Compound	Symmetry	System	Theory	Remark	Result	experiment
Mo3Rh2Co	P-6m2	-	hybrid DFT (HSE06)	doubtful: the run may have ended in a false, metastable or unconverged electronic or spin state	highest spin magnetic moment among all atomic sites 2.128 Bohr magnetons	-
Ba1 Br6 Cs1 K1 Mn1	P3m1	-	hybrid DFT (HSE06)	doubtful: the cell and its end members may not have kept one structure	Cs2BaMnBr6–K2BaMnBr6 mixing energy (P-3m1 endmembers as reference) 1.030 meV per atom	-
orthorhombic ruthenium diboride	-	(100) plane strained biaxially by -0.5%	r2SCAN+SOC	-	atomic volume 8.9 Å³ per atom	unstrained RuB2 (Pmmn): volume 8.97 Å³/atom (diffraction)
YInSbAsO8	I-4m2	-	DFT (LDA)	-	theoretical band gap 1.68 eV	-
anti-CdCl2-type diyttrium carbide	-	under +3% shear between [11-20] and [1-100]	DFT (PBEsol)	-	N(E) within ~0.2 eV of E_F 0.917 states/eV per atom; average Fermi velocity 2.307 10⁵ m/s; E_strain 2.745 meV per atom; shear stress 1.374 GPa	-
Be1 Mn1 O4 Zn2	I-42m	-1.6% uniaxial strain parallel to [110]	DFT (r2SCAN)	without LO-TO splitting	ω_max(Γ) 672 cm⁻¹	-
YBO3 (yttrium borate)	P21/m	lattice fixed to that of LaBO3	r2SCANh	-	theoretical minimum direct band gap 5.875 eV	-
Se6 Sn2 Zr1	R-3	-	rVV10	-	atomic volume 27.0 Å³ per atom	-
Ba1 Ge1 H1 In1	P3m1	-	DFT (r2SCAN)	-	enthalpy of formation -0.57 eV/atom	-
Ag1 In2 Li1 S1 Se3	P1	-	DFT (PBEsol)	doubtful	total (electronic + ionic) dielectric constant 10.4	-
Ti2Co	I4/mmm	-	DFT (r2SCAN)	-	magnetic moment per atom 0.19 Bohr magnetons per atom	-
Bi2 Nb1 Ta1	Pmm2	(010) plane strained biaxially by -2%	DFT (r2SCAN)	-	lowest optical phonon frequency at Γ (imaginary shown as negative) 39.51 cm⁻¹	-
Al1 Ca1 Pt2 Sr1	Imm2	-	rev-vdW-DF2	-	N(E) within ~0.2 eV of E_F 0.396 states/eV per atom	-
N3 V2 Zr1	P4/nmm	-	DFT (r2SCAN)	-	atomic volume 10.0 Å³ per atom	-
Cs1 H5 Rb4	R-3m	-	optB88-vdW	without LO-TO splitting	ω_max(Γ) 737 cm⁻¹	-
Ba1 Ge1 Rh1 Si2	I4mm	-	DFT (PBEsol)	-	N(E) within ~0.2 eV of E_F 0.391 states/eV per atom; Voigt–Reuss–Hill shear modulus 48.34 GPa; Hill-averaged Young's modulus 124.2 GPa; elastic tensor component C11 150.2 GPa; elastic tensor component C12 68.73 GPa; elastic tensor component C13 68.39 GPa	-